Computed values

With rSCAN, we obtain for a 2D form of Re₂Mo₂S₅Se₃ (remark: doubtful) an E_vac − E_CBM of 4.4 eV.
Calculations on Zn₃STe₂ (space group C222, No. 21) (-2.4% biaxial strain in the (001) plane) with HSE06@PBE yield a computed minimum direct band gap of 1.997 eV.
With LDA, we obtain for ZrMoSiN (space group R3m, No. 160) (remark: without LO-TO splitting) a top zone-centre optical mode of 580 cm⁻¹.
With PBE, we obtain for Fe3Co5 (space group Pmm2) (-0.75% uniaxial strain along [001]) a cell parameter a of 2.841 angstrom, a length of lattice vector b of 4.005 angstrom, a lattice parameter c of 7.974 angstrom, a ρ of 8.459 g/cm^3, an average nearest-neighbour interatomic distance of 2.423 angstrom and a minimum distance from Fe to its nearest neighbors of 2.398 angstrom.
Calculations on TaN (space group I4₁md, No. 109) (-1.5% biaxial strain in the (110) plane, other dimensions held) with PBE yield an E_strain of 13.12 meV atom⁻¹ and an average of the two in-plane principal stresses (tension taken as positive) of -13.34 GPa.
Calculations on KGdIr₂S₆ (space group P4/mmm, No. 123) (at 4 GPa) with PBE (remark: doubtful) yield a ΔV/V_0 of -3.968 %.
Calculations on Zr₂RuN₃ (space group P3̄m1, No. 164) with LDA yield a density of electronic states g(E) within roughly 0.2 eV on either side of the Fermi level of 0.347 states/eV per atom.
With MACE-MPA-0 (machine-learned potential), we obtain for ordered Sn₀.₅Ge₀.₅O₂ (space group Cmmm, No. 65) a VRH shear modulus G of 103.2 GPa and a Hill-averaged Young's modulus of 262.2 GPa.
With PBE+D3(BJ), we obtain for 1T-PtSe2 (space group P-3m1) (+3% biaxial strain in the (0001) plane, other dimensions held) a density of electronic states g(E) within roughly 0.2 eV on either side of the Fermi level of 0.255 states/eV per atom, an E_strain of 26.22 meV atom⁻¹ and an average of the two in-plane principal stresses (tension taken as positive) of 6.636 GPa.
As measured, Pd2Si (P-62m) has a volume of 13.94 Å³/atom (diffraction). With PBEsol, we obtain for Fe2P-type Pd₂Si a volume of 14 Å³/atom.
Calculations on hexagonal perovskite BaVS₃ with LDA yield a net spin moment of 0.1 μ_B/atom.
With PBEsol, we obtain for Mn2Fe2N (space group Cmmm) (-1.5% uniaxial strain along [001]) a density of electronic states g(E) within roughly 0.2 eV on either side of the Fermi level of 1.214 states/eV per atom, a spin polarization around the Fermi energy of 2.76 %, a largest single-site spin moment (m_max) of 1.771 μB, an E_strain of 1.415 meV atom⁻¹ and a σ_uniaxial (tensile > 0) of -3.026 GPa.
When unstrained CdSnAs2 (chalcopyrite, I-42d) is measured, the band gap is 0.26 eV (298 K). With PBEsol, we obtain for CdSnAs₂ (space group I4̄2d, No. 122) (on the lattice of CdGeAs2) a computed energy band gap of 0.0 eV.
With HSE06@PBE, we obtain for AlBAs₂ (space group R3m, No. 160) (+3.6% uniaxial strain along [1-100]) a computed energy band gap of 0.8 eV.
Calculations on HfWO5 (space group Cm) (+0.5% biaxial strain in the (100) plane) with PBEsol yield an E_strain of 0.514 meV atom⁻¹ and an average of the two in-plane principal stresses (tension taken as positive) of 1.391 GPa.
Calculations on CuAu-ordered Al₀.₅Ga₀.₅N (space group P4̄m2, No. 115) with PBE (remark: without LO-TO splitting) yield a top zone-centre optical mode of 671 cm⁻¹.
Measurements on unstrained Zn3In2S6 (P3m1) find a = 3.87, c = 18.9 Å (X-ray diffraction). Measurements on unstrained Zn3In2S6 (hexagonal) find a density of 4.23 g/cm³. With r2SCAN+D3(BJ), we obtain for Zn₃In₂S₆ (space group P3m1, No. 156) (+2.25% uniaxial strain along [1-100]) a cell parameter a of 3.914 angstrom, a lattice parameter c of 18.00 angstrom, a ρ of 4.362 g/cm^3, an average nearest-neighbour interatomic distance of 2.371 angstrom, a minimum distance from In to its nearest neighbors of 2.441 angstrom and a longest In bond length in the first coordination shell of 2.710 angstrom.
Calculations on TaHfW₂N₄ (space group Pmm2, No. 25) (Pmm2 order with 22% unlike pairs) with PET-MAD-S 1.6 (machine-learned potential) yield an energy relative to the Pmm2 ordering with 44% unlike pairs of 50.59 meV atom⁻¹.
With PET-OMat-S (machine-learned potential), we obtain for Pd2GeSi (space group Cm) a heat of formation of -0.5 eV atom⁻¹.
Calculations on Pt₄Ni₄Pd₃Si₅ (space group Pm, No. 6) (+2.25% shear strain between [010] and [001]) with PBEsol yield a density of electronic states g(E) within roughly 0.4 eV on either side of the Fermi level of 0.493 states/eV per atom, an E_strain of 1.573 meV atom⁻¹ and a shear stress component of 1.651 GPa.
With r2SCAN, we obtain for W₂RuIrO₈ (space group Cmm2, No. 35) a heat of formation of -1.6 eV atom⁻¹.
Experiment gives BiNbO4 (phase not stated) at ambient pressure a band gap of 3.5 eV. Calculations on BiNbO₄ (space group Cmmm, No. 65) (at 4 GPa) with PBE yield a computed energy band gap of 1.3 eV.
With MACE-MPA-0+D3(BJ) (machine-learned potential), we obtain for Cu2InGaO4 (space group P-3m1) (+2.4% biaxial strain in the (0001) plane, other dimensions held) a lowest ω_opt(Γ) (< 0 if imaginary) of 42.34 cm⁻¹.
With LDA, we obtain for ordered AlTe₀.₅Se₀.₅ (space group P6₃mc, No. 186) a volume of 27 Å³/atom.
Calculations on ordered Cd₀.₅Zn₀.₅S (space group R3m, No. 160) with PET-MAD-S 1.6 (machine-learned potential) yield a volume of 22 Å³/atom.
With PBEsol, we obtain for ZrSn2O (space group Cmmm) a cell parameter a of 5.752 angstrom, a length of lattice vector b of 7.080 angstrom, a lattice parameter c of 7.699 angstrom, a ρ of 7.301 g/cm^3 and an average nearest-neighbour interatomic distance of 2.521 angstrom.
With optB86b-vdW, we obtain for YMn₂GeC (space group Cmcm, No. 63) (spins alternating (100) planes) (remark: doubtful: it includes the strain energy of another functional's geometry) an energy relative to the FM-initialized state of 45.13 meV per Mn atom.
With PBE, we obtain for CoZnOS (space group P3m1, No. 156) a net spin moment of 0.7 μ_B/atom.
With r2SCAN, we obtain for Al2B3N3P2 (space group Cm) a minimum distance from Al to its nearest neighbors of 1.875 angstrom and a longest Al bond length in the first coordination shell of 1.904 angstrom.
With PBEsol, we obtain for W₂MoSi₆ (space group C222, No. 21) (remark: without LO-TO splitting) a top zone-centre optical mode of 421 cm⁻¹.
Calculations on Li2In3Sn2Pb (space group Pmmm) (+1.5% biaxial strain in the (001) plane) with PW91 yield a volume of 26 Å³/atom.
Calculations on AlBP2 (space group Pm) with CHGNet 0.3.0 (machine-learned potential) yield a volume of 16 Å³/atom.